Relaxed structures from a DFT study of Mo on B's site in BN (F-43m)

They can include metastable forms and reference structures, such as a clean host or a free molecule. Learned potentials proposed many of the starting structures, and made any amorphous part.

A periodic cell (B63MoN64, net moment 1 μB), relaxed in DD-RSH-CAM with forces of up to 0.24 eV/Å left:
128
Lattice="-7.2194 0 7.2194 0 7.2194 7.2194 -7.2194 7.2194 0" pbc="T T T"
B -1.808 3.605 1.807
B -3.608 5.41 1.806
N -2.708 2.701 2.705
N -4.513 4.508 2.705
N -6.317 6.319 2.707
N -8.116 8.115 2.712
B -3.611 3.605 3.61
B -5.414 5.409 3.612
B -1.806 5.41 3.608
B -7.218 7.215 3.614
B -3.609 7.22 3.611
B -9.025 9.02 3.614
B -5.407 9.03 3.628
B -7.216 10.833 3.617
N -4.514 2.701 4.511
N -6.316 4.508 4.511
N -2.708 4.508 4.51
N -8.122 6.313 4.513
N -4.514 6.312 4.511
N -9.926 8.12 4.512
N -6.316 8.12 4.514
N -8.123 9.924 4.512
B -5.413 3.606 5.412
B -10.821 5.409 5.41
B -7.218 5.411 5.415
B -3.613 5.41 5.413
B -9.024 7.217 5.416
B -5.416 7.215 5.415
B -10.826 9.02 5.414
B -7.22 9.022 5.416
B -3.627 9.029 5.407
B -9.024 10.825 5.416
B -5.412 10.821 5.412
N -6.323 2.696 6.321
N -8.122 4.508 6.315
N -4.514 4.508 6.313
N -9.924 6.313 6.316
N -6.318 6.313 6.316
N -2.711 6.317 6.314
N -11.726 8.114 6.321
N -8.121 8.119 6.316
N -4.516 8.12 6.313
N -9.925 9.924 6.314
N -6.317 9.923 6.314
N -8.119 11.724 6.318
Mo -7.21 0.124 7.233
B -7.219 3.603 7.22
B -9.024 5.411 7.221
B -5.416 5.411 7.218
B -10.826 7.216 7.221
B -7.22 7.216 7.219
B -3.615 7.214 7.217
B -9.024 9.022 7.219
B -5.417 9.022 7.22
B -10.823 10.833 7.222
B -7.221 10.825 7.219
B -3.616 10.832 7.215
B -9.053 12.592 7.244
B -12.566 9.072 7.252
N -8.116 2.695 8.114
N -9.926 4.508 8.121
N -6.317 4.508 8.12
N -11.73 6.318 8.12
N -8.122 6.313 8.119
N -4.516 6.313 8.119
N -9.924 8.12 8.122
N -6.319 8.118 8.119
N -2.716 8.115 8.113
N -8.123 9.923 8.12
N -4.515 9.924 8.12
N -11.692 9.963 8.126
N -9.952 11.706 8.122
N -6.322 11.725 8.116
N -13.322 8.31 8.334
N -8.28 13.373 8.274
B -7.221 5.411 9.024
B -3.619 5.409 9.029
B -9.024 7.215 9.024
B -5.416 7.217 9.023
B -10.812 9.03 9.033
B -7.22 9.022 9.023
B -3.615 9.02 9.024
B -12.627 10.842 9.033
B -9.027 10.822 9.027
B -5.417 10.825 9.022
B -12.569 7.239 9.089
B -14.406 9.072 9.094
B -7.248 12.59 9.052
B -9.064 14.398 9.061
N -8.124 4.508 9.924
N -9.927 6.312 9.924
N -6.318 6.313 9.922
N -8.124 8.12 9.921
N -4.514 8.12 9.923
N -9.926 9.928 9.924
N -6.317 9.924 9.922
N -11.731 11.731 9.926
N -8.124 11.706 9.95
N -11.692 8.124 9.965
N -13.533 9.962 9.965
N -9.958 13.532 9.955
B -5.41 5.409 10.82
B -7.222 7.215 10.825
B -9.032 9.029 10.812
B -5.416 9.02 10.825
B -10.829 10.83 10.829
B -7.224 10.832 10.823
B -9.03 12.629 10.838
B -10.83 14.433 10.829
N -8.123 6.317 11.726
N -9.964 8.124 11.693
N -6.324 8.114 11.722
N -11.733 9.928 11.731
N -8.127 9.961 11.692
N -13.535 11.706 11.705
N -9.928 11.731 11.729
N -11.702 13.531 11.699
B -9.086 7.239 12.572
B -7.255 9.069 12.567
B -9.032 10.842 12.627
B -14.412 12.59 12.604
B -12.597 14.397 12.594
N -8.33 8.302 13.326
N -13.383 13.371 13.377
N -9.965 9.96 13.531
N -11.707 11.706 13.533
B -9.094 9.069 14.403
B -12.606 12.588 14.409

A periodic cell (B63MoN64, charge -1), relaxed in DD-RSH-CAM with forces of up to 0.11 eV/Å left:
128
Lattice="-7.2194 0 7.2194 0 7.2194 7.2194 -7.2194 7.2194 0" pbc="T T T"
B -1.804 3.604 1.805
B -3.614 5.414 1.805
N -2.708 2.703 2.707
N -4.515 4.51 2.707
N -6.321 6.321 2.714
N -8.115 8.116 2.714
B -3.612 3.606 3.613
B -5.42 5.416 3.612
B -1.805 5.414 3.615
B -7.22 7.217 3.61
B -9.021 9.017 3.612
B -5.409 9.03 3.621
N -4.516 2.702 4.515
N -6.319 4.512 4.513
N -2.708 4.51 4.514
N -8.123 6.315 4.514
N -4.515 6.315 4.513
N -9.925 8.119 4.513
N -6.316 8.121 4.515
N -8.122 9.923 4.513
B -5.419 3.606 5.42
B -7.221 5.412 5.416
B -3.611 5.416 5.421
B -9.025 7.216 5.416
B -5.415 7.218 5.415
B -10.83 9.018 5.421
B -7.219 9.023 5.416
B -3.624 9.031 5.407
B -9.021 10.827 5.421
B -5.408 10.816 5.408
N -6.328 2.706 6.324
N -8.125 4.512 6.316
N -4.515 4.512 6.316
N -9.926 6.313 6.316
N -6.319 6.316 6.317
N -2.714 6.323 6.32
N -11.728 8.111 6.326
N -8.122 8.119 6.317
N -4.516 8.121 6.315
N -9.925 9.923 6.317
N -6.317 9.922 6.315
N -8.115 11.723 6.321
Mo -7.175 0.069 7.141
B -7.222 3.6 7.222
B -9.026 5.412 7.221
B -5.416 5.412 7.221
B -10.835 7.216 7.223
B -7.221 7.217 7.221
B -3.609 7.217 7.221
B -9.025 9.022 7.222
B -5.415 9.023 7.22
B -10.824 10.834 7.227
B -7.22 10.829 7.222
B -12.593 9.059 7.274
B -9.042 12.612 7.259
N -8.12 2.701 8.117
N -9.927 4.511 8.122
N -6.318 4.512 8.123
N -11.735 6.318 8.118
N -8.123 6.315 8.121
N -4.516 6.315 8.121
N -9.925 8.12 8.123
N -6.319 8.119 8.121
N -2.714 8.117 8.113
N -8.123 9.922 8.121
N -4.515 9.923 8.121
N -11.691 9.966 8.125
N -9.953 11.704 8.123
N -6.321 11.723 8.115
N -13.344 8.311 8.335
N -8.275 13.376 8.283
B -7.221 5.412 9.026
B -9.026 7.217 9.027
B -5.415 7.216 9.026
B -10.818 9.031 9.031
B -7.221 9.022 9.026
B -3.611 9.017 9.022
B -12.627 10.839 9.032
B -9.029 10.824 9.028
B -5.42 10.827 9.023
B -10.834 12.629 9.028
B -7.258 12.609 9.05
B -9.043 14.397 9.048
B -12.6 7.255 9.079
B -14.399 9.055 9.081
N -8.124 4.511 9.925
N -9.927 6.314 9.925
N -6.318 6.314 9.925
N -8.124 8.12 9.924
N -4.515 8.12 9.924
N -9.927 9.928 9.924
N -6.318 9.923 9.925
N -11.73 11.731 9.925
N -11.696 8.124 9.962
N -13.534 9.963 9.962
N -8.126 11.704 9.951
N -9.954 13.532 9.951
B -10.832 7.225 10.828
B -7.222 7.216 10.838
B -9.034 9.032 10.815
B -5.419 9.018 10.833
B -14.433 10.827 10.83
B -10.829 10.829 10.828
B -7.227 10.836 10.822
B -12.626 12.625 10.818
B -9.028 12.629 10.833
B -10.823 14.43 10.823
N -8.12 6.319 11.735
N -9.968 8.126 11.689
N -6.327 8.112 11.731
N -11.732 9.926 11.729
N -8.128 9.97 11.686
N -13.533 11.692 11.692
N -9.927 11.731 11.727
N -11.691 13.53 11.689
B -9.085 7.259 12.595
B -7.279 9.074 12.585
B -9.034 10.842 12.626
B -14.398 12.575 12.601
B -10.818 12.626 12.627
B -12.589 14.381 12.596
N -8.348 8.329 13.328
N -13.339 13.319 13.341
N -9.968 9.966 13.531
N -11.695 11.693 13.531
B -9.086 9.064 14.396
B -10.831 10.829 14.432
B -12.597 12.576 14.399

A periodic cell (B63MoN64, charge -2, net moment 1 μB), relaxed in DD-RSH-CAM with forces of up to 0.11 eV/Å left:
128
Lattice="-7.2194 0 7.2194 0 7.2194 7.2194 -7.2194 7.2194 0" pbc="T T T"
B -1.807 3.611 1.807
B -3.614 5.42 1.806
B -5.43 7.254 1.822
N -2.715 2.708 2.713
N -4.521 4.514 2.711
N -6.33 6.324 2.723
N -8.127 8.121 2.721
B -3.618 3.612 3.618
B -5.428 5.422 3.615
B -1.808 5.418 3.621
B -7.227 7.221 3.612
B -3.618 7.229 3.611
B -9.025 9.018 3.615
B -5.414 9.024 3.613
B -7.215 10.813 3.599
N -4.521 2.706 4.521
N -6.325 4.514 4.516
N -2.713 4.514 4.52
N -8.129 6.315 4.517
N -4.52 6.319 4.516
N -9.929 8.12 4.515
N -6.321 8.122 4.517
N -8.127 9.922 4.515
B -5.428 3.612 5.428
B -7.227 5.413 5.417
B -3.618 5.422 5.428
B -9.029 7.216 5.416
B -5.419 7.221 5.417
B -1.842 7.267 5.428
B -10.835 9.019 5.425
B -7.223 9.023 5.416
B -3.617 9.027 5.411
B -9.026 10.827 5.425
B -5.403 10.808 5.406
N -6.334 2.725 6.328
N -8.13 4.515 6.318
N -4.52 4.514 6.321
N -9.927 6.312 6.316
N -6.323 6.317 6.321
N -2.729 6.328 6.328
N -11.731 8.108 6.319
N -8.126 8.119 6.32
N -4.521 8.123 6.319
N -9.93 9.922 6.319
N -6.318 9.921 6.316
N -8.117 11.72 6.318
B -7.229 3.61 7.229
B -9.031 5.412 7.223
B -5.418 5.412 7.227
B -10.838 7.215 7.227
B -7.224 7.218 7.224
B -3.615 7.222 7.228
B -9.031 9.024 7.225
B -5.417 9.024 7.223
B -10.833 10.828 7.234
B -7.222 10.831 7.226
B -3.603 10.817 7.213
B -12.652 9.037 7.263
B -9.037 12.646 7.26
N -8.129 2.72 8.126
N -9.93 4.512 8.125
N -6.322 4.515 8.127
N -11.728 6.314 8.118
N -8.126 6.316 8.124
N -4.521 6.316 8.127
N -9.929 8.12 8.124
N -6.322 8.12 8.124
N -2.724 8.123 8.125
N -8.126 9.922 8.125
N -4.517 9.922 8.125
N -11.707 9.951 8.123
N -9.956 11.703 8.123
N -6.32 11.718 8.117
N -13.412 8.292 8.299
N -8.288 13.406 8.294
B -7.224 5.411 9.03
B -9.03 7.218 9.031
B -5.417 7.217 9.03
B -14.42 9.043 9.049
B -10.833 9.026 9.03
B -7.224 9.024 9.031
B -3.616 9.019 9.025
B -12.632 10.827 9.028
B -9.033 10.827 9.029
B -5.425 10.826 9.025
B -10.833 12.625 9.027
B -7.258 12.641 9.04
B -9.045 14.412 9.047
N -8.127 4.513 9.929
N -9.929 6.315 9.93
N -6.319 6.313 9.927
N -8.126 8.119 9.929
N -4.518 8.12 9.929
N -9.93 9.924 9.925
N -6.322 9.922 9.931
N -11.731 11.725 9.921
N -11.711 8.12 9.951
N -13.54 9.949 9.952
N -8.126 11.705 9.951
N -9.954 13.533 9.95
B -7.224 7.216 10.845
B -9.035 9.028 10.828
B -5.424 9.02 10.841
B -10.829 10.823 10.828
B -7.235 10.831 10.829
B -12.624 12.616 10.812
B -9.029 12.627 10.831
B -10.818 14.427 10.818
N -8.118 6.316 11.737
N -9.963 8.123 11.699
N -6.322 8.11 11.738
N -11.732 9.919 11.727
N -8.129 9.958 11.697
N -13.534 11.671 11.673
N -9.925 11.726 11.727
N -11.677 13.525 11.674
B -7.275 9.06 12.645
B -9.034 10.83 12.631
B -14.407 12.55 12.57
B -10.813 12.615 12.626
B -12.555 14.394 12.566
N -13.253 13.24 13.257
N -8.329 8.327 13.386
N -9.963 9.957 13.539
N -11.678 11.673 13.537
Mo -14.318 14.323 14.249
B -9.058 9.053 14.418
B -12.582 12.573 14.418

A periodic cell (B63MoN64, charge -3), relaxed in DD-RSH-CAM with forces of up to 0.25 eV/Å left:
128
Lattice="-7.2194 0 7.2194 0 7.2194 7.2194 -7.2194 7.2194 0" pbc="T T T"
B -5.366 5.362 0.021
B -7.243 5.449 1.794
B -5.451 7.244 1.798
N -2.714 2.712 2.712
N -4.52 4.518 2.713
N -6.328 6.327 2.727
N -8.128 8.126 2.721
B -3.62 3.618 3.62
B -5.429 5.427 3.616
B -7.224 7.223 3.612
B -9.023 9.021 3.615
B -7.216 10.815 3.598
N -4.52 2.713 4.519
N -6.325 4.518 4.516
N -2.715 4.518 4.518
N -8.128 6.319 4.517
N -4.519 6.323 4.516
N -9.926 8.125 4.513
N -6.32 8.126 4.516
N -8.127 9.924 4.513
B -0.013 5.337 5.345
B -12.551 7.221 5.337
B -5.428 3.616 5.428
B -7.226 5.415 5.415
B -3.617 5.426 5.428
B -9.029 7.22 5.415
B -5.416 7.225 5.415
B -10.832 9.024 5.426
B -7.222 9.028 5.415
B -9.025 10.828 5.426
B -7.256 1.81 5.453
B -1.811 7.254 5.45
N -6.329 2.733 6.327
N -8.128 4.518 6.319
N -4.519 4.518 6.321
N -9.925 6.317 6.316
N -6.322 6.321 6.321
N -2.732 6.327 6.326
N -11.716 8.124 6.315
N -8.125 8.123 6.32
N -4.519 8.127 6.319
N -9.929 9.926 6.319
N -6.317 9.924 6.316
N -8.127 11.71 6.315
B -7.226 3.612 7.227
B -9.031 5.415 7.223
B -5.415 5.414 7.228
B -10.835 7.221 7.231
B -7.224 7.222 7.225
B -3.613 7.224 7.226
B -9.032 9.03 7.226
B -5.416 9.03 7.223
B -10.832 10.832 7.237
B -7.224 10.832 7.229
B -9.018 12.666 7.248
B -5.45 1.803 7.251
N -8.129 2.724 8.127
N -9.926 4.514 8.126
N -6.321 4.518 8.126
N -11.709 6.314 8.128
N -8.125 6.32 8.124
N -4.519 6.319 8.126
N -9.927 8.125 8.125
N -6.322 8.124 8.124
N -2.725 8.127 8.127
N -8.128 9.925 8.126
N -4.515 9.924 8.126
N -11.71 9.952 8.122
N -9.953 11.71 8.122
N -6.315 11.704 8.126
N -13.433 8.294 8.292
N -8.287 13.433 8.285
B -9.024 3.614 9.025
B -10.828 5.425 9.026
B -7.223 5.414 9.03
B -9.032 7.223 9.032
B -5.415 7.22 9.03
B -14.422 9.043 9.044
B -10.836 9.029 9.03
B -7.225 9.03 9.032
B -3.615 9.022 9.024
B -12.629 10.828 9.027
B -9.031 10.836 9.03
B -5.427 10.826 9.025
B -10.829 12.628 9.026
B -9.041 14.42 9.041
N -8.128 4.514 9.925
N -9.93 6.32 9.929
N -6.318 6.316 9.924
N -8.127 8.125 9.927
N -4.516 8.126 9.925
N -9.93 9.928 9.927
N -6.322 9.928 9.931
N -11.73 11.729 9.922
N -8.125 11.712 9.95
N -9.951 13.538 9.949
N -11.712 8.124 9.95
N -13.54 9.951 9.95
B -9.027 5.425 10.833
B -10.834 7.236 10.832
B -7.228 7.223 10.839
B -12.631 9.027 10.829
B -9.032 9.031 10.836
B -5.426 9.025 10.834
B -10.828 10.826 10.829
B -7.237 10.833 10.832
B -12.624 12.62 10.821
B -9.027 12.629 10.829
B -10.816 14.433 10.817
N -8.129 6.315 11.713
N -9.955 8.125 11.707
N -6.316 8.123 11.715
N -11.731 9.924 11.728
N -8.126 9.954 11.707
N -13.542 11.674 11.671
N -9.924 11.73 11.728
N -11.674 13.537 11.672
B -10.83 9.029 12.631
B -12.621 10.821 12.625
B -9.03 10.828 12.631
B -10.819 12.618 12.626
N -13.21 13.201 13.209
N -8.309 8.307 13.424
N -9.956 9.955 13.54
N -11.672 11.673 13.543
Mo -14.232 14.244 14.209
B -9.049 9.047 14.422
B -10.816 10.816 14.433

A periodic cell (B63MoN64, charge -1, net moment 2 μB), relaxed in DD-RSH-CAM with forces of up to 0.35 eV/Å left:
128
Lattice="-7.2194 0 7.2194 0 7.2194 7.2194 -7.2194 7.2194 0" pbc="T T T"
B -3.614 1.803 1.81
B -1.804 3.613 1.81
B -3.606 5.415 1.81
N -2.708 2.707 2.713
N -4.512 4.511 2.713
N -6.321 6.319 2.711
N -8.119 8.117 2.711
B -5.415 1.803 3.627
B -3.611 3.608 3.618
B -5.421 5.42 3.611
B -1.805 5.414 3.628
B -7.22 7.218 3.607
B -3.623 7.227 3.602
B -9.019 9.017 3.611
B -5.414 9.024 3.61
B -7.212 10.815 3.602
N -4.514 2.705 4.522
N -6.318 4.516 4.513
N -2.707 4.512 4.521
N -8.122 6.316 4.513
N -4.516 6.317 4.513
N -9.923 8.12 4.513
N -6.318 8.12 4.513
N -8.121 9.921 4.513
B -9.04 3.628 5.412
B -5.42 3.614 5.424
B -10.811 5.398 5.413
B -7.222 5.416 5.415
B -3.614 5.419 5.424
B -9.023 7.217 5.416
B -5.416 7.22 5.416
B -10.825 9.018 5.424
B -7.218 9.021 5.416
B -3.629 9.038 5.412
B -9.021 10.823 5.423
B -5.4 10.809 5.412
N -6.329 2.721 6.322
N -8.125 4.518 6.318
N -4.516 4.516 6.319
N -9.921 6.314 6.318
N -6.319 6.318 6.319
N -2.721 6.328 6.323
N -11.719 8.109 6.322
N -8.12 8.119 6.32
N -4.519 8.124 6.318
N -9.924 9.922 6.319
N -6.315 9.919 6.318
N -8.111 11.715 6.322
B -7.226 3.614 7.228
B -9.025 5.413 7.226
B -5.416 5.415 7.226
B -10.825 7.213 7.228
B -7.22 7.218 7.225
B -3.614 7.224 7.228
B -9.024 9.022 7.225
B -5.415 9.024 7.226
B -10.83 10.829 7.227
B -7.214 10.822 7.228
B -3.61 10.829 7.218
B -12.619 9.04 7.262
B -9.04 12.616 7.261
N -8.126 2.72 8.122
N -9.925 4.514 8.129
N -6.32 4.517 8.126
N -11.719 6.312 8.122
N -8.121 6.317 8.127
N -4.518 6.319 8.126
N -9.922 8.118 8.126
N -6.319 8.12 8.127
N -2.72 8.125 8.122
N -8.12 9.919 8.126
N -4.515 9.923 8.128
N -11.704 9.953 8.123
N -9.954 11.704 8.122
N -6.313 11.716 8.122
N -13.401 8.258 8.272
N -8.256 13.399 8.269
B -7.221 5.415 9.033
B -12.625 7.242 9.042
B -9.024 7.217 9.034
B -5.417 7.22 9.033
B -14.415 9.034 9.043
B -10.826 9.026 9.027
B -7.218 9.022 9.034
B -12.632 10.831 9.027
B -9.027 10.825 9.027
B -5.416 10.823 9.03
B -10.833 12.63 9.027
B -7.243 12.623 9.042
B -9.033 14.414 9.041
N -8.123 4.516 9.935
N -9.923 6.315 9.935
N -6.319 6.317 9.934
N -11.712 8.121 9.944
N -8.121 8.12 9.934
N -4.516 8.121 9.934
N -13.536 9.946 9.945
N -9.929 9.928 9.921
N -6.317 9.922 9.935
N -11.73 11.728 9.922
N -8.122 11.711 9.944
N -9.947 13.535 9.944
B -9.036 9.035 10.816
B -10.83 10.828 10.826
B -7.228 10.842 10.821
B -12.624 12.621 10.816
B -9.025 12.632 10.829
B -10.816 14.43 10.822
B -7.219 7.219 10.852
N -9.976 8.131 11.686
N -11.734 9.924 11.724
N -8.132 9.976 11.685
N -13.527 11.681 11.686
N -9.925 11.733 11.723
N -11.682 13.524 11.686
N -8.113 6.326 11.76
N -6.326 8.112 11.761
B -9.107 7.274 12.597
B -7.275 9.107 12.597
B -14.385 12.55 12.598
B -12.552 14.381 12.597
N -8.387 8.388 13.332
N -13.274 13.268 13.333
N -9.979 9.977 13.538
N -11.681 11.679 13.538
Mo -7.224 7.214 14.193
B -9.081 9.081 14.424
B -12.578 12.575 14.425

A periodic cell (B63MoN64, charge -1), relaxed in DD-RSH-CAM with forces of up to 0.12 eV/Å left:
128
Lattice="-7.2194 0 7.2194 0 7.2194 7.2194 -7.2194 7.2194 0" pbc="T T T"
N -2.705 2.704 2.707
N -4.514 4.513 2.707
N -6.323 6.321 2.716
N -8.118 8.116 2.716
B -5.416 1.803 3.614
B -3.61 3.608 3.612
B -5.419 5.418 3.613
B -1.805 5.414 3.615
B -7.22 7.219 3.612
B -9.02 9.019 3.613
N -4.514 2.705 4.517
N -6.318 4.512 4.513
N -2.708 4.511 4.516
N -8.125 6.314 4.515
N -4.514 6.316 4.513
N -9.926 8.12 4.513
N -6.315 8.123 4.515
N -8.122 9.925 4.513
B -5.42 3.609 5.422
B -7.22 5.413 5.416
B -3.611 5.418 5.422
B -9.025 7.218 5.416
B -5.414 7.219 5.416
B -10.829 9.019 5.422
B -7.22 9.024 5.416
B -3.624 9.03 5.405
B -9.021 10.828 5.422
N -6.325 2.711 6.323
N -8.124 4.512 6.316
N -4.515 4.513 6.316
N -9.926 6.314 6.316
N -6.318 6.316 6.318
N -2.713 6.324 6.323
N -11.727 8.113 6.323
N -8.122 8.12 6.318
N -4.514 8.123 6.316
N -9.925 9.924 6.316
N -6.316 9.925 6.316
N -8.114 11.725 6.323
B -7.219 3.604 7.223
B -9.025 5.413 7.219
B -5.414 5.413 7.222
B -10.834 7.219 7.223
B -7.22 7.218 7.221
B -3.606 7.218 7.223
B -9.025 9.024 7.222
B -5.415 9.024 7.219
B -10.83 10.828 7.227
B -7.22 10.833 7.223
B -12.612 9.045 7.267
B -9.047 12.61 7.267
N -8.118 2.705 8.116
N -9.927 4.511 8.118
N -6.317 4.514 8.124
N -11.733 6.32 8.116
N -8.122 6.316 8.121
N -4.516 6.316 8.125
N -9.924 8.121 8.124
N -6.318 8.121 8.121
N -2.706 8.117 8.116
N -8.123 9.922 8.125
N -4.512 9.926 8.118
N -11.701 9.957 8.122
N -9.959 11.699 8.121
N -6.321 11.732 8.116
N -13.367 8.291 8.312
N -8.292 13.365 8.313
B -9.023 3.606 9.02
B -10.832 5.415 9.02
B -7.221 5.413 9.028
B -9.025 7.217 9.028
B -5.415 7.22 9.028
B -10.824 9.03 9.029
B -7.219 9.024 9.028
B -3.607 9.022 9.02
B -12.628 10.834 9.029
B -9.031 10.823 9.028
B -5.417 10.831 9.02
B -10.835 12.627 9.029
B -12.609 7.258 9.068
B -14.399 9.05 9.069
B -7.26 12.606 9.069
B -9.051 14.399 9.068
N -8.125 4.51 9.924
N -9.928 6.314 9.924
N -6.318 6.316 9.926
N -8.122 8.12 9.926
N -4.511 8.123 9.924
N -9.928 9.927 9.921
N -6.315 9.927 9.924
N -11.73 11.73 9.921
N -11.7 8.124 9.956
N -13.533 9.958 9.956
N -8.125 11.698 9.957
N -9.959 13.532 9.957
B -10.834 7.225 10.825
B -7.219 7.219 10.844
B -12.629 9.028 10.835
B -9.034 9.033 10.813
B -14.432 10.824 10.825
B -10.829 10.828 10.824
B -7.227 10.832 10.825
B -12.625 12.624 10.814
B -9.03 12.628 10.835
B -10.826 14.431 10.825
N -8.117 6.321 11.737
N -9.968 8.126 11.687
N -6.322 8.117 11.738
N -11.732 9.926 11.726
N -8.127 9.966 11.687
N -13.532 11.69 11.687
N -9.927 11.731 11.726
N -11.692 13.53 11.688
B -9.083 7.268 12.598
B -7.271 9.082 12.597
B -12.627 10.814 12.624
B -9.032 10.842 12.624
B -14.388 12.574 12.597
B -10.816 12.626 12.624
B -12.576 14.388 12.598
N -8.336 8.335 13.331
N -13.323 13.321 13.331
N -9.965 9.963 13.529
N -11.694 11.693 13.529
Mo -7.222 7.216 14.353
B -9.075 9.075 14.395
B -10.829 10.828 14.426
B -12.583 12.582 14.396

A periodic cell (B63MoN64, charge -2, net moment 3 μB), relaxed in DD-RSH-CAM with forces of up to 0.52 eV/Å left:
128
Lattice="-7.2194 0 7.2194 0 7.2194 7.2194 -7.2194 7.2194 0" pbc="T T T"
B -1.802 3.61 1.809
B -3.608 5.417 1.809
N -2.708 2.704 2.71
N -4.514 4.511 2.71
N -6.325 6.316 2.717
N -8.121 8.113 2.717
B -3.612 3.607 3.616
B -5.425 5.416 3.611
B -1.803 5.415 3.627
B -7.223 7.215 3.608
B -3.62 7.227 3.607
B -9.022 9.012 3.61
B -5.414 9.024 3.611
B -7.211 10.817 3.606
N -4.515 2.704 4.516
N -6.32 4.513 4.512
N -2.708 4.511 4.52
N -8.126 6.312 4.515
N -4.518 6.314 4.514
N -9.925 8.117 4.511
N -6.319 8.12 4.515
N -8.124 9.92 4.513
B -5.424 3.612 5.426
B -7.224 5.41 5.414
B -3.615 5.415 5.428
B -9.028 7.214 5.415
B -5.417 7.217 5.416
B -1.88 7.268 5.391
B -10.825 9.014 5.425
B -7.221 9.021 5.416
B -3.625 9.035 5.412
B -9.023 10.822 5.427
B -5.403 10.813 5.412
B -7.171 12.556 5.392
N -6.326 2.729 6.32
N -8.128 4.514 6.316
N -4.516 4.511 6.319
N -9.924 6.309 6.316
N -6.321 6.315 6.319
N -2.729 6.322 6.323
N -11.708 8.113 6.32
N -8.123 8.117 6.319
N -4.52 8.122 6.316
N -9.927 9.921 6.319
N -6.315 9.918 6.316
N -8.117 11.707 6.323
B -7.223 3.609 7.223
B -9.028 5.41 7.223
B -5.416 5.409 7.224
B -10.829 7.215 7.223
B -7.222 7.216 7.224
B -3.615 7.219 7.227
B -12.642 9.015 7.245
B -9.029 9.022 7.224
B -5.415 9.022 7.224
B -10.834 10.823 7.232
B -7.218 10.823 7.227
B -3.611 10.826 7.216
B -9.033 12.623 7.261
N -8.125 2.718 8.122
N -9.926 4.512 8.128
N -6.32 4.513 8.126
N -11.72 6.313 8.123
N -8.123 6.315 8.125
N -4.52 6.313 8.125
N -9.925 8.118 8.126
N -6.32 8.117 8.124
N -2.725 8.119 8.123
N -11.708 9.948 8.12
N -8.125 9.918 8.126
N -4.516 9.922 8.128
N -9.96 11.697 8.119
N -6.319 11.713 8.123
N -13.383 8.275 8.303
N -8.292 13.366 8.297
B -7.22 5.41 9.033
B -12.628 7.244 9.049
B -9.028 7.218 9.033
B -5.415 7.216 9.033
B -14.414 9.029 9.049
B -10.831 9.028 9.027
B -7.222 9.023 9.033
B -3.613 9.014 9.027
B -12.629 10.826 9.027
B -9.035 10.826 9.029
B -5.423 10.825 9.027
B -10.832 12.623 9.028
B -7.254 12.624 9.04
B -9.034 14.404 9.041
N -8.123 4.513 9.934
N -9.924 6.315 9.934
N -6.318 6.311 9.928
N -8.127 8.12 9.928
N -4.513 8.12 9.927
N -9.931 9.925 9.924
N -6.318 9.925 9.927
N -11.732 11.726 9.923
N -11.709 8.119 9.952
N -13.538 9.948 9.951
N -8.125 11.702 9.951
N -9.956 13.532 9.951
B -7.215 7.223 10.84
B -9.035 9.033 10.821
B -5.42 9.018 10.828
B -10.831 10.826 10.827
B -7.231 10.832 10.825
B -12.624 12.622 10.82
B -9.031 12.626 10.829
B -10.825 14.426 10.825
N -9.973 8.126 11.691
N -6.319 8.118 11.715
N -11.736 9.922 11.727
N -8.127 9.963 11.692
N -13.532 11.684 11.69
N -9.928 11.729 11.727
N -11.694 13.531 11.691
N -8.112 6.326 11.754
B -7.253 9.059 12.622
B -9.037 10.836 12.629
B -10.821 12.62 12.629
B -12.596 14.405 12.621
N -8.389 8.371 13.339
N -13.283 13.265 13.334
N -9.978 9.972 13.541
N -11.684 11.68 13.541
Mo -7.21 7.23 14.226
B -9.079 9.066 14.419
B -12.591 12.578 14.419
